Calculations on a Cu-for-Rh substitution in ZnRhScMg in F-43m (on 1 of 8 sublattice sites) with GGA-PBEsol yield an electronic DOS in a window of about ±0.4 eV centered on the Fermi energy of 0.577 states/eV per atom. In the lab, SnS1.6Se0.4 (alloy, P-3m1) shows a band gap of 1.9 eV (300 K, piezoreflectance). With HSE12+SOC, we obtain for Sn5S8Se2 in C2/m (remark: doubtful: the k-points may have missed a band edge, or a crossing of bands) a calculated electronic band gap of 1.99 eV. With GGA-PBEsol, we obtain for an AlAgZr(11-20) slab in P-6m2 (4.5 Å thick film) an electronic DOS in a window of about ±0.2 eV centered on the Fermi energy of 1.400 states/eV per atom. Calculations on an InRh3Mg2(110) slab in P4/mmm (6.6 Å thick film) with HSE06 hybrid DFT yield an electronic DOS in a window of about ±0.2 eV centered on the Fermi energy of 0.387 states/eV per atom. With r2SCAN meta-GGA, we obtain for a ZnCu6Pt5(001) slab in Immm (17.1 Å thick film) a γ_surf of 1.91 J/m2. Calculations on a Cd-for-Al substitution in AlIn3PAs3 in Pm (on 1 of 4 sublattice sites) with r2SCAN meta-GGA yield a calculated width of the largest electronic gap close to EF of 0.686 eV and a calculated ε(lowest unoccupied) − ε(highest occupied) of 0.000 eV. With HSE06 hybrid DFT, we obtain for a Ga2PAs(010) slab in P21/m (5.9 Å thick film) a γ_surf of 0.85 J/m2. With HSE06 hybrid DFT, we obtain for an Ag-for-Mg substitution in Zn2MgBa in R-3m (with 25% silver) an electronic DOS in a window of about ±0.4 eV centered on the Fermi energy of 0.573 states/eV per atom. With HISS, we obtain for orthorhombic ZrCaO3 a calculated width of the largest electronic gap close to EF of 6.603 eV and a calculated ε(lowest unoccupied) − ε(highest occupied) of 6.603 eV. Calculations on a NaH3ZnO3(110) slab in P42bc (7.6 Å thick film) with MS-PBEl (remark: doubtful: it includes the strain energy of another functional's geometry) yield a γ_surf of 0.53 J/m2. In experiments on InP (P63mc), the band gap is 1.42 eV (nanostructure, 300 K, photoluminescence). Calculations on wurtzite InP with GW (G₀W₀@PBE) yield a calculated width of the largest electronic gap close to EF of 1.061 eV and a calculated ε(lowest unoccupied) − ε(highest occupied) of 1.061 eV. With r2SCAN+SOC, we obtain for Bi2GaHf6 in P-62m (remark: doubtful: it includes the strain energy of another functional's geometry) a formation energy from the elements of -0.32 eV atom⁻¹. Calculations on Mo2SSeTe2 in Cm with r2SCAN+D3(BJ) yield a calculated electronic band gap of 0.82 eV. With GGA-PBEsol, we obtain for ZrPd6Si4 in P-6m2 an electronic DOS in a window of about ±0.4 eV centered on the Fermi energy of 0.397 states/eV per atom. With GGA-PBEsol, we obtain for a neutral vacant Ni site in Zn4Ni3 in P63/m (supercell of 28 atoms, under nickel-rich conditions) a ΔEf of 1.13 eV. Calculations on Pd4Ge4SeS3 in P1 with GGA-PBEsol yield a formation energy from the elements of -0.50 eV atom⁻¹.